Task: estimate the HSE result for MgCl2·2H2O (C2/m).
Answer: calculated bandgap 7.0 eV

Task: estimate the HSE result for Ti2NiPdGe2 (Pm).
Answer: calculated bandgap 0.6 eV

Task: estimate the r2SCAN+rVV10 result for C9H14Cl2OTi (P2_1).
Answer: calculated bandgap 2.7 eV

Task: estimate the r²SCAN result for In2La2PdRh3 (P3m1).
Answer: calculated bandgap 0.0 eV

Task: estimate the r²SCAN result for LaCo3SiB (P6/mmm).
Answer: calculated bandgap 0.0 eV

Q: What does HSE give for NaO4PRa (P3m1)?
A: The calculated bandgap is 6.1 eV.

Task: estimate the HSE result for CmP3O9 (C222_1).
Answer: calculated bandgap 7.2 eV

Task: estimate the r²SCAN result for MgPd2Y6 (Immm).
Answer: calculated bandgap 0.0 eV

Q: What does HSE give for ordered Na0.2Li0.8I (I4/mmm)?
A: The calculated bandgap is 5.2 eV.

Q: What does HSE give for CH5NaO6P2 (P2_1/c)?
A: The calculated bandgap is 7.8 eV.

Task: estimate the HSE result for chromium tantalate (C2/m).
Answer: calculated bandgap 4.1 eV
Measurements on CrTaO4 (alloy, P42/mnm) find a band gap of 2.82 eV (UV-vis diffuse reflectance).

Q: What does HSE give for Sc4SiTeSe2 (P2/m)?
A: The calculated bandgap is 0.0 eV.

Q: What does r2SCAN+U give for Ca2Cl9Cs3Pu (P-3m1)?
A: The calculated bandgap is 1.0 eV.

Task: estimate the r2SCAN+rVV10 result for Ag2Br2ITl (P2_1/m).
Answer: calculated bandgap 2.5 eV

Q: What does HSE give for CaSe2 (C2/c)?
A: The calculated bandgap is 1.2 eV.

Q: What does HSE give for Ba3Nb2O9Sr (P6_3/mmc)?
A: The calculated bandgap is 5.0 eV.

Q: What does HSE give for Na2Np2Se6U (C2/m)?
A: The calculated bandgap is 1.3 eV.

Task: estimate the HSE result for Li8O6Sc (R-3).
Answer: calculated bandgap 0.0 eV

Task: estimate the HSE result for huntite-type B4Cr3O12Tb (remark: 4f levels left out).
Answer: calculated bandgap 4.8 eV

Q: What does HSE give for Cu2O6Sr3 (I4/mmm)?
A: The calculated bandgap is 0.7 eV.

Q: What does HSE give for MnO6PdRu (C2/c)?
A: The calculated bandgap is 1.5 eV.

Task: estimate the r²SCAN result for Co3PW2 (P6_3/mmc).
Answer: calculated bandgap 0.0 eV

Q: What does HSE give for O16Sr2Zr7 (R-3)?
A: The calculated bandgap is 5.7 eV.

Q: What does GW (G₀W₀@r2SCAN) give for Cs2AgBiBr6 (Fm-3m)?
A: The calculated bandgap is 2.6 eV.
Experimentally, Cs2AgBiBr6 (Fm-3m) has a band gap of 1.95 eV (double perovskite).

Q: What does HSE give for KCuTe (P-6m2)?
A: The calculated bandgap is 1.6 eV.

Q: What does HSE give for Tl2NdSmSe4 (P2/m) (remark: 4f levels left out)?
A: The calculated bandgap is 1.6 eV.

Q: What does HSE give for Co2GaNNi (P4/mmm)?
A: The calculated bandgap is 0.0 eV.

Q: What does HSE give for C14H10N2O4PtS4 (P-1)?
A: The calculated bandgap is 1.7 eV.

Q: What does HSE give for Al5La2O24Sr6Ta3 (R-3m)?
A: The calculated bandgap is 5.0 eV.

Q: What does HSE give for SrMg2Ti2O7 (Imm2)?
A: The calculated bandgap is 3.8 eV.

Task: estimate the HSE result for Ca2MgO6Sb (P2_1/c).
Answer: calculated bandgap 0.3 eV

Task: estimate the HSE result for BaRh2Ge2 (Fddd).
Answer: calculated bandgap 0.0 eV